DFT results

Q: What does r²SCAN+rVV10 give for Tl2PuS2Cl2 (Cmcm)?
A: The cell volume per atom is 28.6 A^3/atom.

Task: estimate the r²SCAN result for UFe5Si3 (uranium iron silicide) (P4/mmm).
Answer: cell volume per atom 13.5 A^3/atom

Q: What does r²SCAN+rVV10 give for Cs5N2I4 (P2/m)?
A: The cell volume per atom is 43.2 A^3/atom.

Task: estimate the r²SCAN+rVV10 result for Ca5Sb2As (Pnma).
Answer: cell volume per atom 29.0 A^3/atom

Q: What does r²SCAN give for the La-Ag-Ga compound La6AgGa (I4/mmm)?
A: The cell volume per atom is 33.1 A^3/atom.

Task: estimate the r²SCAN+rVV10 result for TaSe4Cl6 (P-1).
Answer: cell volume per atom 27.7 A^3/atom

Task: estimate the r²SCAN result for the Sr-Ga compound Sr2Ga (Cmcm).
Answer: cell volume per atom 39.6 A^3/atom

Task: estimate the r²SCAN result for the Ba-Ca-Mg compound Ba2Ca3Mg2 (Cmmm).
Answer: cell volume per atom 42.9 A^3/atom

Q: What does r²SCAN+rVV10 give for Ba2NiRuSi2 (barium nickel ruthenium silicide) (P-4m2)?
A: The cell volume per atom is 26.6 A^3/atom.

Q: What does r²SCAN+rVV10 give for Ba4Mn2S4I5 (C2)?
A: The cell volume per atom is 32.8 A^3/atom.

Task: estimate the r²SCAN+rVV10 result for Cu2VS4 (copper vanadium sulfide) (P-42m).
Answer: cell volume per atom 20.5 A^3/atom

Measurements on ZnSb (Pbca) find a volume of 24.41 Å³/atom (diffraction).
Q: What does revTPSS give for orthorhombic ZnSb (Pbca)?
A: The cell volume per atom is 23.8 A^3/atom.